DFT results

Compound	Space group	Case	Method	Remark	Average volume per atom [A^3/atom]	experimental value
HfKS₂	No. 166	-	OFR2	-	21.3	-
BeHg₃S₄	No. 215	-	TPSSh	-	22.9	-
Ni3Ga	Fm-3m	-	OFR2	-	11.0	-
S	No. 136	-	SCAN+rVV10	doubtful: the k-mesh, or the interpolation on it, may be too coarse	22.9	S (Fddd): volume = 25.76 Å³/atom (298 K, diffraction)
Al₂AuPd	No. 225	-	TM	-	14.9	-
AlGaIn₅N₇	No. 160	-1.5% uniaxial strain along [0001]	GFN1-xTB (tight binding)	-	13.2	-
1T-HfSe2	P-3m1	-	r2SCAN+rVV10	-	25.2	-
GeSe₂	No. 205	-	rev-vdW-DF2	-	25.2	-
Co₃Pd	No. 59	-	r²SCAN	-	11.9	-
MnCo4Pt	P2/m	+3% uniaxial strain along [100]	GGA-PBEsol	-	11.8	-
C₃₀H₁₆N₉	No. 2	at 1 GPa	BEEF-vdW	-	11.5	C30H16N9 (P-1) at ambient pressure: volume = 11.43 Å³/atom (100 K, diffraction)
AsKMn	No. 129	at 4.5 GPa	PET-OMat-S (machine-learned potential)	doubtful: it relaxed to a cell whose proportions differ from the given one's by over 8%	20.6	-